First-principles data

Calculations on CaCu2P2 (space group I4/mmm) with HSE06 hybrid DFT yield a calculated band gap of 0.00 eV. With TASK, we obtain for YAgTeSe (space group Cmm2) a calculated band gap of 1.49 eV. With HSE06 hybrid DFT, we obtain for BaSrCl4 (space group P4/mmm) a calculated band gap of 6.37 eV. Calculations on Pd4SiGe (space group Imma) with BEEF-vdW yield a calculated band gap of 0.00 eV. With HSE06 hybrid DFT, we obtain for TiNiAgAl (space group F-43m) (at 8 GPa) a calculated band gap of 0.00 eV. Calculations on Y2ZnSb (space group Amm2) with HSE06 hybrid DFT yield a calculated band gap of 0.00 eV. Calculations on bcc V with HISS yield a calculated band gap of 0.00 eV. When it is measured, the band gap is 0 eV (a metal, no gap). Calculations on In4HgSeTe2 (space group P2/m) (at 4 GPa) with HSEsol yield a calculated band gap of 0.00 eV. With HISS, we obtain for Cd6Zn2SSe7 (space group P3m1) (+1.5% biaxial strain in the (0001) plane) a calculated band gap of 2.08 eV. Calculations on Ta2W2O11 (space group R-3m) with rVV10 yield a calculated band gap of 2.85 eV. With TASK, we obtain for Al2BAs3 (space group P3m1) (at 3 GPa) a calculated band gap of 1.14 eV. Calculations on LuSi2TaO8 (space group I-4) (on the lattice of LaSi2TaO8) with DFT (PBEsol) yield a calculated band gap of 3.39 eV. Calculations on orthorhombic BaSi2 (+0.8% biaxial strain in the (010) plane) with GW (G₀W₀@r²SCAN) yield a calculated band gap of 1.47 eV. When unstrained BaSi2 (orthorhombic, BaSi2 type, Pnma) is measured, the band gap is 1.3 eV (300 K, indirect; one of two listed values). With vdW-DF-C09, we obtain for Cs2NaRhCl6 (space group Fm-3m) a calculated band gap of 1.24 eV. Calculations on PdInSb (space group P4/nmm) with HSE06 hybrid DFT yield a calculated band gap of 0.00 eV. With HISS, we obtain for post-perovskite MgSiO3 (+3.38% shear strain between [010] and [100]) a calculated band gap of 8.62 eV. In experiments on unstrained MgSiO3 (enstatite, Pbca), the band gap is 8.8 eV (300 K, normal-incidence specular reflectance). Calculations on ScAl5N6 (space group P31m) (on the lattice of GaAl5N6) with LAK yield a calculated band gap of 4.82 eV. Calculations on W3Mo (space group R-3m) with HISS yield a calculated band gap of 0.00 eV. With HSE06 hybrid DFT, we obtain for Y2SeS (space group R3m) a calculated band gap of 0.00 eV. With WC, we obtain for WMoSi2C4 (space group P3m1) (+2% uniaxial strain along [0001], other dimensions held) a calculated band gap of 0.00 eV. With HSE06 hybrid DFT, we obtain for TiRh5 (space group Cmmm) (+2% uniaxial strain along [001], other dimensions held) a calculated band gap of 0.00 eV. Calculations on RbPbSbBr4Cl2 (space group C2) with HSE06 hybrid DFT yield a calculated band gap of 3.49 eV. Calculations on AlBP2 (space group R3m) (at 3 GPa) with N12-SX yield a calculated band gap of 1.27 eV. With r2SCAN meta-GGA, we obtain for L12 TiCo3 (-1.2% biaxial strain in the (110) plane) (remark: doubtful) a calculated band gap of 0.00 eV.